First-principles data

formula; symmetry; case; theory; remark; calculated energy band gap [eV]; measured
Hf₂SSeTe₂; Cm, #8; (100) plane strained biaxially by -2%; LDA; -; 0.00; -
CuPt-ordered InGaSb₂; -; (0001) plane strained biaxially by +1.5%; WC; -; 0.00; unstrained Ga0.5In0.5Sb (alloy, F-43m): band gap 0.34 eV
SnPbSeTe; R3m, #160; -; HSE06; -; 0.61; -
tetragonal lead titanate; -; (001) plane strained biaxially by +0.8%; PBEsol; -; 1.64; -
WMoO₆; Amm2, #38; -; GW (G0W0@PBE); -; 2.50; -
Ba2ZrTiO6; Pmm2; -; PBEsol; -; 2.27; Ba2ZrTiO6 (alloy, Pm-3m): band gap 3.3 eV (diffuse reflectance)
CsCl-type ruthenium aluminide; -; at the lattice parameters of RuGa; rev-vdW-DF2; -; 0.00; unstrained RuAl (Pm-3m): band gap 0 eV (metallic, no gap)
KSc₂CuO₄; C2/m, #12; -; GLLB-SC; -; 4.97; -
Co₃In₂S₂; R3̄m, #166; -; r2SCAN; -; 0.00; band gap 0 eV (a metal, no gap)
MoSn₃S₈; R3̄m, #166; (0001) plane strained biaxially by -1.2%; PBE; -; 0.00; -
SnZnSe₂; -; nanosheet; HSE06@PBE; -; 2.02; -
GeSi₃O₈; C2, #5; under uniaxial strain of -0.8% in the [100] direction; HSE06@PBE; -; 6.56; -
PbCaH₄; Pmn2₁, #31; -; r2SCAN; -; 0.28; -
Ga3As2Sb; Pm; on the lattice of Al3As2Sb; PBE; -; 0.00; -
Ga₂AlP₃; Imm2, #44; under +4.5% shear between [001] and [100]; LDA; -; 1.17; -
Co2OS; P-6m2; at 10 GPa; PBE; -; 0.00; -
GeTiO₃; R3̄, #148; (0001) plane strained biaxially by -3%; HSEsol; -; 1.87; -
ZrTi3O8; P2/m; -3% biaxial strain in the (010) plane, other dimensions held; HSE06; -; 3.69; -
ZrPtP2Cl2; Pm; -; HSE06@PBE; -; 0.39; -
HfZrGe2O8; I-4; -; HSE06@PBE; -; 6.10; -
Al₂PSb; P3m1, #156; under uniaxial strain of -1% in the [112̄0] direction; HSE06@PBE; -; 0.85; -
wurtzite gallium phosphide; -; -; GW (G0W0@PBE); -; 1.91; GaP (P63mc): band gap 2.19 eV (nanostructure, film, 10 K, photoluminescence excitation)
ZrTiSe₄; P4̄m2, #115; pressure: 2 GPa; PBE; doubtful: so small a gap may close between the k-points; 0.05; -
Sn₂Si₃Ge₅; I4̄m2, #119; -2.4% strain along [110], no Poisson relaxation; B3LYP; -; 1.11; -
HfNi₆Ge₃Si₃; P6̄m2, #187; -; PW91; -; 0.00; -
GaAl₂PAs₂; P3m1, #156; +1.5% strain along [0001], no Poisson relaxation; r2SCAN; -; 1.62; -
Na₂TeO₃ (sodium tellurite); Pma2, #28; under uniaxial strain of +0.75% in the [100] direction; HSE06@PBE; -; 3.63; -
In₂GaAlS₆; R3, #146; ordering with R3 symmetry, 25% of pairs unlike; PBEsol; -; 0.96; -
27R-silicon carbide; -; -; r2SCAN; -; 2.40; "SiC (3C): band gap 2.3 eV (indirect; same value listed for 0 K and room temperature)"
Sr₂TiSnO₆; I4/m, #87; -; GLLB-SC; -; 5.01; -
2H delafossite copper aluminum oxide; -; under uniaxial strain of -3% in the [0001] direction; HSE06; -; 3.80; -
Mo2S3Te; P3m1; -; PBE; -; 0.26; -